orthorhombic HfZr$_2$CoNi$_2$Al$_3$ (space group No. 38); r2SCAN+SOC; V/N 15.6 Å³/atom
tetragonal Ba$_2$Y$_2$Sn$_2$O (space group No. 139); OFR2; V/N 29.5 Å³/atom
tetragonal YPt$_3$Ge (space group No. 99); optB88-vdW; V/N 19.1 Å³/atom
monoclinic NiPtTe$_{10}$ (space group No. 12); SevenNet-l3i5 (machine-learned potential); V/N 29.8 Å³/atom
trigonal PdPt$_2$NiGe$_2$ (space group No. 156), at 1.5 GPa; DFT (PBEsol); V/N 14.6 Å³/atom
rhombohedral C$_4$Cl$_3$CoO$_4$Si (space group No. 146); HSE06+D3(BJ); V/N 19.2 Å³/atom
YCo5 (space group P6/mmm), +0.5% uniaxial strain along [11-20]; DFT (PBEsol); V/N 13.2 Å³/atom [measured: unstrained YCo5 (P6/mmm): volume = 14.02 Å³/atom (diffraction)]
monoclinic Zn$_3$Cd$_2$S$_2$Te$_3$ (space group No. 8); PET-OMAD-S+D3(BJ) (machine-learned potential); V/N 25.5 Å³/atom
cubic ZrAu$_2$Al (space group No. 225); DFT (r2SCAN); V/N 18.0 Å³/atom
trigonal LaCuCdAs$_2$ (space group No. 156); hybrid DFT (HSE06); V/N 23.3 Å³/atom
trigonal Cd$_3$MgS$_3$Te (space group No. 156), at 4 GPa; DFT (r2SCAN); V/N 25.3 Å³/atom
monoclinic Ca$_2$LaYGa$_4$Si$_4$ (space group No. 12); hybrid DFT (HSE06); V/N 21.6 Å³/atom